First-principles data

At the PBEsol level, a sheet of C (-1.2% biaxial strain in its plane) (remark: without LO-TO splitting) shows a top optical phonon of 1651 cm⁻¹.

At the r2SCAN level, tetragonal Al8NiCuMo2 (P4/mmm) ((100)-plane biaxial strain: -3.6%) shows a volume of 16.7 Å³ per atom.

According to MACE-MPA-0 (machine-learned potential), Al5As4Sb (Cm) has a bulk modulus of 74 GPa.

At the PBEsol level, monoclinic InSc3YN5 (Cm) ((010)-plane biaxial strain: -1.5%) shows a volume of 11.8 Å³ per atom.

At the AM05 level, TaSiCSn (Pmm2) (at 10 GPa) shows a density of states within about 0.2 eV of the Fermi level of 0.516 states/eV per atom and a mean Fermi velocity of 4.036 10⁵ m/s.

According to HSE06@PBE, orthorhombic Zr2CaBaO6 (Amm2) has a calculated band gap of 5.31 eV.

According to PBE, monoclinic AlIn5P6 (Pm) ((001)-plane biaxial strain: +0.5%) has a longest distance from In to its first shell of neighbours of 2.628 Å and a strain normal to the (001) plane of -0.272 %.

At the MACE-MPA-0 (machine-learned potential) level, orthorhombic CoMnF2Cl2 (Cmmm) shows a shear modulus (Hill average) of 31.04 GPa and a Young's modulus (Hill average) of 81.51 GPa.

According to optB88-vdW, tetragonal Hf2BaSrO6 (P4/mmm) (+1.6% biaxial (110) strain at constant perpendicular cell length) has a calculated band gap of 3.46 eV.

According to PET-OMat-S (machine-learned potential), monoclinic Pt4GeSi3 (P21) has a shear modulus (Hill average) of 55.68 GPa, a Young's modulus (Hill average) of 149.1 GPa, a Poisson's ratio (Hill average) of 0.339, a longitudinal speed of sound in a polycrystal of 4.297 km/s, a transverse speed of sound in a polycrystal of 2.123 km/s and an elastic Debye temperature of 283.1 K.

At the r2SCAN level, monoclinic PdPt3GeSi3 (Pm) shows an energy of formation of -0.61 eV per atom.

At the r2SCAN level, monoclinic In4N2PSb (Cm) ((001)-plane biaxial strain: +2%) shows a density of states within about 0.2 eV of the Fermi level of 0.205 states/eV per atom, an energy relative to the unstrained cell of 5.069 meV/atom and a mean in-plane stress, positive in tension of 1.767 GPa.

At the rigid-ion Morse (force field) level, monoclinic Zn2MgO3 (Cm) ((001)-plane biaxial strain: -2%) shows a volume of 11.6 Å³ per atom.

According to PBE, rhombohedral Mo2As2O (R-3m) (+1.5% uniaxial strain parallel to [0001]) has a calculated band gap of 0.00 eV.

At the PBE level, monoclinic Cd8Ni3Ir3 (C2/m) (+2.4% biaxial (010) strain at constant perpendicular cell length) shows a mean distance to the nearest neighbour of 2.706 Å, a shortest distance from Ni to its first shell of neighbours of 2.566 Å and a longest distance from Ni to its first shell of neighbours of 3.253 Å.

According to PBE, cubic RuNi (Pm-3m) (keeping the NiAl lattice) has a density of states within about 0.2 eV of the Fermi level of 1.162 states/eV per atom, a mean Fermi velocity of 4.182 10⁵ m/s and a largest spin moment on one atom of 0.000 μB.

According to MACE-MPA-0 (machine-learned potential), ErRh3C (Pm-3m) has a volume of 14.2 Å³ per atom.

At the r2SCAN level, MnNbSi2 (P21) (remark: doubtful: it includes the strain energy of another functional's geometry) shows an energy of formation of -0.28 eV per atom.

According to PBEsol, trigonal AlGa5As6 (P3m1) ((0001)-plane biaxial strain: +2.4%) has a volume of 23.6 Å³ per atom.

At the PBE level, a sheet of WTe2 (+2% uniaxial strain in its plane, at right angles to a shortest lattice vector) shows a work function of 4.27 eV.

At the HSE06@PBE level, wurtzite GaN (P63mc) (+2.4% biaxial strain in the (0001) plane) shows a calculated band gap of 2.57 eV. Experiment gives unstrained GaN (2H, P63mc) a band gap of 3.4 eV.

According to PBEsol, WZ indium phosphide (+2.4% uniaxial strain parallel to [0001]) has a volume of 25.7 Å³ per atom. In experiments on unstrained InP (F-43m), the volume is 25.41 Å³/atom (diffraction).

According to WC, orthorhombic MoHf2ZrSi8 (C222) has a density of states within about 0.4 eV of the Fermi level of 0.309 states/eV per atom.

According to PBEsol, alpha-lead fluoride ((010)-plane biaxial strain: +0.5%) has a volume of 15.9 Å³ per atom. As measured, unstrained PbF2 (Pnma) has a volume of 16.01 Å³/atom (diffraction).